Computed values

According to GGA-PBEsol, HfN (P63/mmc) has a volume per atom of 11.3 A^3/atom. In experiments on HfN (Fm-3m), the volume is 11.53 Å³/atom (diffraction).

According to PET-MAD-S 1.6 (machine-learned potential), YInN2 (I41/amd) has a volume per atom of 13.6 A^3/atom.

According to PET-OMat-S (machine-learned potential), SnSi2Ge3 (Imm2) has a volume per atom of 24.3 A^3/atom.

According to SevenNet-l3i5 (machine-learned potential), wurtzite SiGe (#186) has a volume per atom of 21.9 A^3/atom.

According to MACE-MPA-0 (machine-learned potential), Ir2PdNiSiGe3 (Pm) has a volume per atom of 15.1 A^3/atom.

According to GGA-PBE, ScBiO2Se (#63) has a volume per atom of 17.4 A^3/atom.

At the GGA-PBE level, SnGe2O6 (#5) shows a volume per atom of 15.6 A^3/atom.

According to SevenNet-l3i5 (machine-learned potential), TaMoN2 (#164) has a volume per atom of 10.9 A^3/atom.

At the DFT-LDA level, Cs2CdSeSO6 (#160) shows a volume per atom of 17.3 A^3/atom.

At the PET-MAD-S 1.6+D3(BJ) (machine-learned potential) level, Al2PSb (#8) shows a volume per atom of 24.4 A^3/atom.

According to GGA-PBEsol, PbGeSSe (#31) has a volume per atom of 23.9 A^3/atom.

At the PET-OMat-S+D3(BJ) (machine-learned potential) level, H2P2ZrO6 (#164) shows a volume per atom of 12.6 A^3/atom. Experiment gives it a volume of 12.89 Å³/atom (diffraction).

At the r²SCAN level, La2YH6F3 (#166) shows a volume per atom of 16.3 A^3/atom.

According to r²SCAN, In4Ga2NSb5 (#156) has a volume per atom of 29.7 A^3/atom.

According to GGA-PBE, Cu3TaSe2S2 (#35) has a volume per atom of 22.6 A^3/atom.

According to GGA-PBEsol, In4SbAs3 (#121) has a volume per atom of 23.3 A^3/atom.

At the GGA-PBE level, V2TaNbO8 (#6) shows a volume per atom of 11.3 A^3/atom.

According to GGA-PBEsol, MgZnGe2O6 (#8) has a volume per atom of 10.8 A^3/atom.

According to GGA-PBE, SnSiGe2 (#115) has a volume per atom of 25.7 A^3/atom.

According to DFT-LDA, PbCdTe2 (#160) has a volume per atom of 34.9 A^3/atom.

At the MACE-MPA-0 (machine-learned potential) level, Ba2LaPO6 (#225) shows a volume per atom of 14.3 A^3/atom.

At the MACE-MPA-0 (machine-learned potential) level, Ni3Cd2Sn2 (C2/m) shows a volume per atom of 18.2 A^3/atom.

According to GGA-PBE, diamond cubic Si (#227) has a volume per atom of 20.7 A^3/atom. Measurements on it find a volume of 20.02 Å³/atom (diffraction).

According to PET-MAD-S 1.6 (machine-learned potential), Al4B2P5N (#1) has a volume per atom of 15.5 A^3/atom.